CuBe2BSe4 (space group I-42m) by r²SCAN => density 4.98 g cm⁻³, formation energy with respect to competing phases 26 meV/atom, atomization energy per atom 4.03 eV atom⁻¹
Ca4Re6O19 (space group I23) by a learned potential, quasi-harmonic to first order, on a structure that the potential relaxed and DFT didn't => mean linear thermal expansivity at 300 K calculated with a machine-learned force field (MLFF) 7.3 10⁻⁶/K, mean linear thermal expansion coefficient from 300 to 1000 K predicted by a machine-learning potential 8.5 10⁻⁶/K, MLIP-predicted mode-averaged Gruneisen parameter at T = 300 K 1.10, αV KT (300 K, ML potential) 2.73 MPa/K, a-axis CTE at 300 K (MLIP) 7.3 10⁻⁶/K, αb (300 K, MLIP) 7.3 10⁻⁶/K
Ag2BiNi2V3O12 (space group I41/acd), temperature: 300 by Boltzmann equation in r2SCAN+U => r2SCAN+U average phonon linewidth-to-frequency ratio at 300 K 6.3 %, off-diagonal share of the phonon thermal conductivity at 300 K (Hubbard-corrected r2SCAN) 70 %
(01-13)-oriented Cs8Rb3O4 surface (space group P-3m1) by r2SCAN+rVV10 => surface energy per unit area 0.13 J/m²
Ca2BiVO6 (space group Cmc21) by r²SCAN => lattice thermal conductivity along the a axis at 300 K from the Boltzmann transport equation with r2SCAN 1.57 W m-1 K-1, r2SCAN lattice thermal conductivity κL in the b direction at 300 K from the phonon Boltzmann equation 0.98 W m-1 K-1, lattice thermal conductivity κL in the c direction at 300 K from the phonon BTE with the r2SCAN functional 2.45 W m-1 K-1, phonon mean free path at 50% cumulative lattice thermal conductivity at 300 K (BTE, r2SCAN) 13.8 nm, isotopically pure average lattice thermal conductivity at 300 K (r2SCAN, BTE) 1.67 W m-1 K-1, 4-phonon to total scattering rate ratio for heat-carrying modes (phonon BTE, r2SCAN, 300 K) 17.3 %
ScZrN2 (space group P63/mmc) by r2SCAN+rVV10 => maximum local magnetic moment 0.20 μB, spontaneous magnetization 0.00 T, magnitude of the spin polarisation P at the Fermi energy 0.00 %, FM stabilisation energy against the most favourable competing order -13 meV per magnetic atom
LaMoO4 (space group C2/c) by Boltzmann equation in r2SCAN+U => wave-like tunneling fraction of the lattice thermal conductivity at 300 K from the Boltzmann transport equation with r2SCAN+U 12.70 %, average frequency-normalised phonon broadening at 300 K from r2SCAN+U Boltzmann transport calculations 3.43 %
(211)-oriented B6TeO12 surface (space group Pnnm) by r²SCAN => ionisation energy 7.47 eV
Sc4Ni2Rh2SnTe3 (space group Cmm2) by r2SCAN+rVV10 => calculated smallest direct gap 0.16 eV
BiMgO3 (space group R3) by r²SCAN => lattice thermal conductivity along the a axis at 300 K from the Boltzmann transport equation with r2SCAN 3.50 W m-1 K-1, r2SCAN lattice thermal conductivity κL in the b direction at 300 K from the phonon Boltzmann equation 3.50 W m-1 K-1, lattice thermal conductivity κL in the c direction at 300 K from the phonon BTE with the r2SCAN functional 3.61 W m-1 K-1, phonon mean free path at 50% cumulative lattice thermal conductivity at 300 K (BTE, r2SCAN) 55.5 nm, isotopically pure average lattice thermal conductivity at 300 K (r2SCAN, BTE) 3.54 W m-1 K-1, 4-phonon to total scattering rate ratio for heat-carrying modes (phonon BTE, r2SCAN, 300 K) 5.6 %
LiTi4N5 (space group I4/m), spin-orbit: if heavy by isotropic Eliashberg theory in r2SCAN => isotropic Eliashberg Tc (r2SCAN, SOC-corrected where applicable) 5.7 K
TaAs2 (space group C2/m), (40-1) surface by r2SCAN+rVV10 => vacuum work function 5.10 eV
ZnBe2Se3 (space group I-4m2) by r2SCAN+rVV10 => total magnetic moment per atom 0.00 μB per atom
As2O2S (space group P21/c) by r2SCAN+rVV10 => bulk modulus B0 20 GPa
ordered In0.5Ga0.5P (space group Pna21) by r²SCAN => V/N 22.8 Å³ per atom
copper(II) molybdate (CuMoO4) (space group P21/c) by r2SCAN+U => maximum local magnetic moment 0.73 μB, spontaneous magnetization 0.00 T, FM stabilisation energy against the most favourable competing order -3 meV per magnetic atom
nickel germanide (NiGe) (space group P6/mmm) by r²SCAN => elastic shear modulus 64 GPa, Young's modulus 169 GPa
(01-11)-oriented Li4Ag2Te3 surface (space group P-3m1) by r2SCAN+D4 => surface energy per unit area 0.30 J/m²
Ba5Tl3 (space group P63/mcm) by r²SCAN => V/N 46.1 Å³ per atom
platinum ditelluride (PtTe2) (space group R-3m) by r2SCAN+rVV10 => formation energy per atom -0.40 eV atom⁻¹; vs experiment: PtTe2 (P-3m1): formation enthalpy = -81 kJ/mol (powder, 298.15 K, calorimetry)
AgSi2P3 (space group Cmc21) by r²SCAN => total magnetic moment per atom 0.00 μB per atom
Li2In3Sn3 (space group Imm2) by r²SCAN => density 5.35 g cm⁻³, formation energy with respect to competing phases 13 meV/atom, atomization energy per atom 2.72 eV atom⁻¹, D(EF) 0.27 per eV per atom
MgIn6As4Se4 (space group P-42m) by r2SCAN+rVV10 => density 5.22 g cm⁻³, atomization energy per atom 3.32 eV atom⁻¹
Tl2PdAs4Se8 (space group P-1) by HSE => calculated band gap 1.08 eV
cubic K2Sn2O3, bands: hse06, direction: fastest, kelvin: 300, field: 300, length: 50, deformation: 0.5 by ensemble Monte Carlo (on r2SCAN's valleys corrected by HSE06, with an input set by hand) (remark: with an input chosen by hand, with couplings borrowed from higher states) => electron vd (300 kV/cm) 0.79 10⁷ cm/s, mean electron energy ⟨E⟩ (F = 300 kV/cm) 0.086 eV, average electron velocity over the first 50 nm at 300 kV/cm 0.78 10⁷ cm/s, μe along the field (Monte Carlo) 50 cm2/V·s
Cs2CdSnTe4 (space group Fddd) by r2SCAN+rVV10 => formation energy per atom -0.81 eV atom⁻¹
Pb3Hf2S7 (space group Pnma) by r2SCAN+rVV10 => V/N 24.6 Å³ per atom
1T-TiTe2 (space group P-3m1), (0001) surface by r2SCAN+rVV10 => vacuum work function 5.03 eV; vs experiment: TiTe2 (1T-CdI2 type, P-3m1): work function = 5.5 eV ((001) face, very-low-energy electron diffraction)
calcium pyrovanadate (Ca2V2O7) (space group P41212), (201) facet by r²SCAN => surface energy per unit area 0.74 J/m²
Pt2AlO6 (space group P42/mnm) by r²SCAN => density 9.32 g cm⁻³, formation energy with respect to competing phases -19 meV/atom, atomization energy per atom 4.91 eV atom⁻¹, D(EF) 0.37 per eV per atom
ZnAlSiN3 (space group Cm), temperature: 300, grain: 20 by HSE => HSE06 lattice thermal conductivity κ_lat in the c direction at 300 K from the phonon Boltzmann equation 58.23 W m-1 K-1
Cs5NiO2(O2)2 (space group P-1) by r2SCAN+U => formation energy per atom -1.22 eV atom⁻¹